Simulation summary

We ran MACE-MPA-0 (machine-learned potential) on the (112̄0) surface of tantalum niobium nitride (TaNbN₂) in P6̄m2 (t_film = 5.9 Å) and found that its specific surface energy is 2.02 J m⁻².
We ran PBEsol on the (001) surface of ZrTi4N5 in Immm (22.7 Å film) and found that its specific surface energy is 2.94 J m⁻².
When the (010) surface of titanium silicide (TiSi) in Cmmm (t_film = 8.4 Å) is calculated with PBE, the mean distance to the closest neighbouring atom is 2.633 Å, the separation of the film's two opposite outermost atomic planes is 6.302 Å and the shortest interatomic distance d_min is 2.632 Å.
When a Si_Ge⁰ center (next to 1 Ge, 1 Si and 2 Sn) in SnSi₂Ge₃ in Cm (36-atom supercell, elemental reference states) is calculated with PW91 (remark: doubtful: it includes the strain energy of another functional's geometry), the defect formation energy is 0.03 eV.
We ran r2SCAN on the (112̄0) surface of InGaNAs in R3m (t_film = 7.4 Å) (remark: doubtful: it includes the strain energy of another functional's geometry) and found that its specific surface energy is -0.04 J m⁻².
When a V_Hf⁰ center in t-HfO₂ (24-site supercell) is calculated with HSE06@PBE, the computed maximum bandgap in the neighbourhood of the Fermi energy is 3.246 eV, the computed E_LUMO − E_HOMO is 1.869 eV, the total magnetic moment per cell is 4 μ_B and the highest spin moment of any atom is 0.434 μ_B. When undoped HfO2 (amorphous) is measured, the band gap is 5.7 eV (electron energy loss spectroscopy).
We ran PBE on the (112̄0) surface of aluminum boride (AlB₂) in P6/mmm (t_film = 7.5 Å) and found that its specific surface energy is 2.11 J m⁻².
We ran HSE06@PBE on a nanosheet of Hf₂ZrS₄Te₂ in C2/m (1 ML) and found that its computed E_gap is 1.37 eV.
When cesium lithium silver chloride (Cs₂LiAgCl₄) in P4mm is calculated with PBE, the formation energy is -1.60 eV per atom.
We ran PBE on potassium silver gold antimonide (K₄AgAuSb₂) in C2/m and found that its electron effective mass is 0.36 m_e.
We ran r2SCAN+D4 on a nanosheet of Bi₂BrI₅ in Cm (1 ML) (remark: doubtful) and found that its electron affinity χ is 3.92 eV.
We ran PBE+D3(BJ) on a Bi_Te center (site 4 of 5) in Zr₃STe₅ in P3m1 (1 out of 20) and found that its DOS near E_F (about ±0.4 eV) is 0.372 states/eV per atom.
When Na₄SeS in P4/mmm is calculated with revPBE, the energy of mixing ΔE_mix (reference states: Na₂S and Na₂Se, both in space group Fm3̄m) is 4.315 meV atom⁻¹.
When a nanosheet of orthorhombic GeS (thickness of 3 layers) is calculated with LDA, the electron affinity χ is 3.91 eV. Experimentally, GeS (Pnma) has an electron affinity of 4.11 eV (photoemission ionisation energy minus band gap).
When Ge₅Si in Imm2 (biaxially strained by -0.75% in the (001) plane) is calculated with PBEsol, the unit-cell edge length a is 3.953 Å, the unit cell dimension b is 11.85 Å and the lattice parameter c is 5.655 Å.
When In5AlN4P2 in Cm is calculated with PET-MAD-S 1.6 (machine-learned potential), the formation energy is -0.24 eV per atom.
We ran PBE+D3(BJ) on magnesium tin bromide (Mg₂SnBr₆) in C2/m and found that its unit-cell edge length a is 14.63 Å, its unit cell dimension b is 3.930 Å, its lattice parameter c is 9.402 Å, its volumetric mass density is 4.077 g/cm3, its mean distance to the closest neighbouring atom is 2.709 Å and its conventional unit-cell parameter β is 102.9 deg.
We ran EAM (force field) on the Fe-Co-Pd compound Fe₂CoPd in Pmma (remark: doubtful: it relaxed to a cell whose proportions differ from the given one's by over 8%) and found that its Debye characteristic temperature from elastic data is 356.2 K.
When the (100) surface of Ta-Nb compound TaNb in P2₁/m (t_film = 5.6 Å) is calculated with vdW-DF-C09, the electron work function is 3.50 eV.
When Mg4CoNi in C222 is calculated with RPBE, the computed E_gap is 0.00 eV.
When the (0001) surface of quartz (SiO₂) in P3₁21 (t_film = 7.4 Å) is calculated with PBE0@PBE, the IP is 10.23 eV. In experiments on SiO2 (amorphous), the ionisation energy is 9.4 eV.
When the (101̄0) surface of scandium aluminum nitride (ScAlN₂) in R3̄m (t_film = 4.4 Å) is calculated with HSE06, the IP is 3.95 eV.
We ran PBE+D3 on an Al_Si center in CdZnSiO₄ in I2₁2₁2₁ (1 out of 4) (remark: doubtful) and found that its total magnetic moment per cell is 0.999 μ_B.
When the (110) surface of Na-Bi compound NaBi in P4/mmm (t_film = 4.8 Å) is calculated with PBEsol, the mean distance to the closest neighbouring atom is 3.197 Å, the separation of the film's two opposite outermost atomic planes is 2.657 Å and the shortest interatomic distance d_min is 3.065 Å.
We ran PBE on Hg2STe in R3m and found that its computed E_gap is 0.00 eV.
We ran HSE06 on an As_Se center (site 1 of 4) in a sheet of Sn₂GeS₂Se₄ (dopant: As, 25%) and found that its computed E_LUMO − E_HOMO is 0.000 eV.
We ran r2SCAN+rVV10 on hafnium zirconium oxide (HfZr₃O₈) in I4̄2m and found that its computed E_gap is 4.69 eV.
We ran PBE on the (110) surface of half-Heusler ScNiSb (t_film = 8.5 Å) (remark: doubtful: it includes the strain energy of another functional's geometry) and found that its specific surface energy is 1.36 J m⁻².
When the (112̄0) surface of tantalum niobium carbide (TaNbC₂) in P6̄m2 (t_film = 3.7 Å) is calculated with PBE, the mean distance to the closest neighbouring atom is 2.065 Å, the separation of the film's two opposite outermost atomic planes is 2.909 Å and the shortest interatomic distance d_min is 2.009 Å.
When a Sb_Te center (site 1 of 2) in In₃GaTe₂Se₂ in P3m1 (1 out of 8) is calculated with r2SCAN+D3(BJ), the unit-cell edge length a is 4.084 Å, the lattice parameter c is 17.27 Å, the mean dopant–neighbour distance over the 3 closest atoms is 2.812 Å and the change in average atomic volume is -0.788 %.
We ran vdW-DF on the (010) surface of platinum palladium silicide (PtPdSi₂) in Pmn2₁ (t_film = 5.5 Å) and found that its electron work function is 4.90 eV.
When the (010) surface of W3Mo2 in Fmmm (9.0 Å film) is calculated with SevenNet-l3i5 (machine-learned potential), the specific surface energy is 2.98 J m⁻².